Formula, Symmetry, Method, Result, experiment
CaRuIrSi2, I-4m2, DFT-r2SCAN, heat of formation -0.93 eV atom⁻¹, -
Zn2TaN3, Cmc21, GLLB-SC, calculated energy gap 3.82 eV, "Zn2TaN3 (alloy, P63mc): band gap = 2.4 eV (film, UV-Vis absorption)"